Calculated properties

Y3ZrTi2N6 in C2/m
functional: hybrid DFT (HSE06)
theoretical E_gap: 0.0 eV

Cd3ZnSe2Te2 in R3m
functional: DFT (r2SCAN)
theoretical E_gap: 0.7 eV

Te in Pm-3m, at 3 GPa
functional: LDA (VWN)
theoretical E_gap: 0.0 eV
measured: Te (P3221) at ambient pressure: band gap 0.33 eV

TaW3CN3 in #25
functional: DFT-PBEsol
theoretical E_gap: 0.0 eV

KTaO3 in Pm-3m
functional: ωB97X
theoretical E_gap: 8.5 eV
measured: band gap 3.5 eV (n-type)

La2Lu4CuAg in #107
functional: hybrid DFT (HSE06)
theoretical E_gap: 0.0 eV

NiAs-type ScTe in #194, +2% biaxial strain in the (11-20) plane, other dimensions held
functional: HISS
theoretical E_gap: 0.0 eV

ordered W0.25Mo0.75C in #25
functional: TM
theoretical E_gap: 0.0 eV

LiTlS in #156
functional: hybrid DFT (HSE06)
remark: doubtful: the k-points may have missed a band edge, or a crossing of bands
theoretical E_gap: 2.0 eV

Ag3Si in #25
functional: hybrid DFT (HSE06)
theoretical E_gap: 0.0 eV

Pt3Se4Te2 in P3m1, at 0.5 GPa
functional: rVV10
theoretical E_gap: 0.0 eV

Ag2InGaO4 in Pnnm
functional: DFT (r2SCAN)
theoretical E_gap: 0.9 eV

ordered In0.25Al0.75As in #215, +0.8% uniaxial strain along [001]
functional: hybrid DFT (HSE06)
theoretical E_gap: 2.2 eV

β-GaSe in #194, -1% biaxial strain in the (10-10) plane
functional: MN15-L
theoretical E_gap: 1.6 eV
measured: unstrained GaSe (P63/mmc): band gap 2.0 eV

BiPO2F6 in #2, on the lattice of SbPO2F6
functional: HSE06+D3(BJ)
theoretical E_gap: 4.7 eV

TiZr3O8 in I-42m
functional: DFT (r2SCAN)
theoretical E_gap: 3.9 eV

HgCd2S2Se in R3m
functional: DFT-PBEsol
theoretical E_gap: 0.0 eV

AgNi2Si in I4/mcm
functional: PBEsol+DMFT
theoretical E_gap: 0.0 eV

Sr6Ca2N4Se in #160, +0.8% biaxial strain in the (0001) plane
functional: DFT-PBEsol
theoretical E_gap: 0.3 eV

zinc-blende CdS in F-43m
functional: hybrid DFT (HSE06)
theoretical E_gap: 2.1 eV
measured: band gap 2.42 eV (sphalerite, 298 K)

Cu2HgSnSe2Te2 in #42
functional: optB88-vdW
theoretical E_gap: 0.0 eV

ordered Cs0.2Rb0.8F in #12
functional: hybrid DFT (HSE06)
theoretical E_gap: 7.5 eV

GaBNP in #156, at 6 GPa
functional: hybrid DFT (HSE06)
theoretical E_gap: 1.6 eV

Au2SbCuIn2 in #115
functional: hybrid DFT (HSE06)
theoretical E_gap: 0.0 eV